{"formula": "monoclinic Li2UTe3", "sg": "C2/m", "xc": "HSE12", "maximum local spin moment [Bohr magnetons]": 2.030}
{"formula": "rhombohedral GdNi4Ga2Al", "sg": "R-3m", "xc": "SevenNet-0 (machine-learned potential)", "elastic tensor component C44 [GPa]": 22.87, "Poisson's ratio (Voigt–Reuss–Hill average)": 0.396, "longitudinal sound speed in the polycrystalline material [km s⁻¹]": 4.206, "speed of sound (shear waves, polycrystal) [km s⁻¹]": 1.745, "elastic Debye temperature θ_D [K]": 240.3}
{"formula": "trigonal ordered Si1.5Sn0.5C", "sg": "P3m1", "case": "at 8 GPa", "xc": "r²SCAN", "N(E) within ~0.4 eV of E_F [states/eV per atom]": 0.120}
{"formula": "triclinic ordered Zn0.4Cd0.6Se0.1S0.1Te0.8", "sg": "P1", "case": "+1% biaxial strain in the (001) plane, other dimensions held", "xc": "r²SCAN", "hole effective mass (harmonic mean over directions) [m_e]": 0.232, "strain energy E_s [meV atom⁻¹]": 1.633, "mean in-plane normal stress in the tension-positive convention [GPa]": 1.006}
{"formula": "tetragonal Ge2SiN4", "sg": "I-42d", "case": "-1% uniaxial strain along [001]", "xc": "GW (G₀W₀@r2SCAN)", "calculated band gap [eV]": 4.56}
{"formula": "orthorhombic RhNiPt2Al4", "sg": "Imm2", "case": "-0.8% uniaxial strain along [010]", "xc": "r²SCAN", "atomic volume [A^3/atom]": 13.5}
{"formula": "OsO2F4", "sg": "P61", "case": "+1% biaxial strain in the (0001) plane", "xc": "r2SCAN+D3(BJ)", "effective mass of electrons [m_e]": 4.00}
{"formula": "trigonal Cu5Co7", "sg": "P3m1", "xc": "PBEsol", "atomic volume [A^3/atom]": 10.7}
{"formula": "YZr3N4", "sg": "P63/mmc", "xc": "PET-OMAD-S (machine-learned potential)", "wavenumber of the lowest-lying optical phonon at the Brillouin zone centre (negative if imaginary) [1/cm]": 65.30}
{"formula": "monoclinic ordered Al0.5In0.5Bi2Se4", "sg": "P2/m", "case": "-1% uniaxial strain along [100]", "xc": "PBEsol", "remark": "doubtful: it relaxed to a cell whose proportions differ from the given one's by over 8%", "N(E) within ~0.4 eV of E_F [states/eV per atom]": 0.411, "strain energy E_s [meV atom⁻¹]": 0.419, "σ (uniaxial, tension positive) [GPa]": -0.527}
{"formula": "trigonal Tl2PuCl6", "sg": "P-3m1", "xc": "PBEsol", "magnetization M [μB/atom]": 0.44}
{"formula": "monoclinic AgCu2In5", "sg": "Cm", "xc": "r²SCAN", "atomic volume [A^3/atom]": 20.6}
{"formula": "Ba2LaTaO6", "sg": "C2/m", "xc": "PBEsol", "remark": "doubtful", "effective mass of electrons [m_e]": 0.74}
{"formula": "C15 ScIr2", "sg": "Fd-3m", "case": "on the lattice of UIr2", "xc": "CHGNet 0.3.0 (machine-learned potential)", "arithmetic mean of the Voigt and Reuss shear moduli [GPa]": 31.84, "Young's modulus E in the Hill approximation [GPa]": 90.47, "elastic tensor component C11 [GPa]": 214.8, "elastic tensor component C12 [GPa]": 177.8, "elastic tensor component C44 [GPa]": 45.76, "Poisson's ratio (Voigt–Reuss–Hill average)": 0.421}
{"formula": "rhombohedral In3AlNAs3", "sg": "R3m", "xc": "HSE06", "remark": "doubtful: it includes the strain energy of another functional's geometry", "E_f [eV/atom]": -0.08}
{"formula": "monoclinic Y2Zn2Cu", "sg": "C2/m", "xc": "PET-OMat-S (machine-learned potential)", "remark": "without LO-TO splitting", "ω_max(Γ) [1/cm]": 196}
{"formula": "tetragonal CO2", "sg": "P42/mnm", "case": "at 8 GPa", "xc": "r2SCAN+D3(BJ)", "median photon energy of the optical transitions [eV]": 10.10}
{"formula": "trigonal Cu2AuTe6", "sg": "P-31m", "xc": "OFR2", "E_f [eV/atom]": -0.05}
{"formula": "rhombohedral ZnO", "sg": "R3m", "case": "-2% biaxial strain in the (10-10) plane", "xc": "PBEsol", "effective mass of electrons [m_e]": 0.13, "expt.": "unstrained ZnO (P63mc): electron mass = 0.3 m_e"}
{"formula": "PdAg2CuIn2", "sg": "P3m1", "case": "on the lattice of NiAg2CuIn2", "xc": "PBEsol", "N(E) within ~0.2 eV of E_F [states/eV per atom]": 0.250}
{"formula": "rhombohedral GeSb2Te4", "sg": "R-3m", "case": "+3% biaxial strain in the (0001) plane", "xc": "r²SCAN", "lattice parameter along the a axis [angstrom]": 4.423, "length of lattice vector c [angstrom]": 37.69, "ρ [g/cm3]": 6.449, "mean nearest-neighbour (NN) spacing [angstrom]": 3.033, "minimum distance from Sb to its nearest neighbors [angstrom]": 3.066, "maximum first-shell bond length around antimony [angstrom]": 3.153, "expt.": "unstrained GeSb2Te4 (21-layer polytype, R-3m): a = 4.252, c = 41.13 Å (powder, X-ray diffraction); unstrained GeSb2Te4 (stable, layered, R-3m): density = 6.467 g/cm³ (calculated from lattice parameters)"}
{"formula": "triclinic Mg2As2O7", "sg": "P-1", "xc": "PBEsol", "median photon energy of the optical transitions [eV]": 9.618}
{"formula": "orthorhombic CaMgTi4O8", "sg": "Amm2", "xc": "GFN1-xTB (tight binding)", "N(E) within ~0.4 eV of E_F [states/eV per atom]": 0.967}
{"formula": "trigonal Co4Pd3Ni3", "sg": "P3m1", "xc": "r²SCAN", "magnetization M [μB/atom]": 1.11}
{"formula": "Ge3Si4C3", "sg": "R3m", "case": "+1.5% uniaxial strain along [11-20]", "xc": "GFN1-xTB (tight binding)", "N(E) within ~0.2 eV of E_F [states/eV per atom]": 0.095}
{"formula": "hexagonal Ti2Co3Si", "sg": "P63/mmc", "xc": "HSE06", "incompressibility [GPa]": 226}
{"formula": "cubic ordered V3Sn0.5Ge0.5", "sg": "Pm-3", "xc": "HSE06", "wavenumber of the lowest-lying optical phonon at the Brillouin zone centre (negative if imaginary) [1/cm]": 120.2}
{"formula": "tetragonal YSc2Pd3", "sg": "P4/mmm", "case": "+1.6% biaxial strain in the (001) plane", "xc": "r²SCAN", "lattice parameter along the a axis [angstrom]": 3.397, "length of lattice vector c [angstrom]": 10.10, "ρ [g/cm3]": 7.098, "mean nearest-neighbour (NN) spacing [angstrom]": 2.888, "minimum distance from Pd to its nearest neighbors [angstrom]": 2.840, "maximum first-shell bond length around palladium [angstrom]": 3.397}
{"formula": "tetragonal Ag2CoSnS4", "sg": "I-4", "case": "+1% biaxial strain in the (001) plane, other dimensions held", "xc": "AK13", "magnetization M [μB/atom]": 0.00}
{"formula": "rhombohedral Ga5N4Sb", "sg": "R3m", "xc": "PET-MAD-S 1.6 (machine-learned potential)", "atomic volume [A^3/atom]": 14.5}
{"formula": "tetragonal Ru3PtNiAl5", "sg": "P4mm", "xc": "SevenNet-l3i5 (machine-learned potential)", "remark": "without LO-TO splitting", "ω_max(Γ) [1/cm]": 373}
{"formula": "tetragonal Y4AlSb5", "sg": "I4/m", "xc": "r²SCAN", "ρ [g/cm3]": 5.679, "mean nearest-neighbour (NN) spacing [angstrom]": 2.985, "lattice parameter along the a axis [angstrom]": 9.693, "length of lattice vector c [angstrom]": 6.171, "average Al-site bond length (6 nearest neighbors) [angstrom]": 2.969}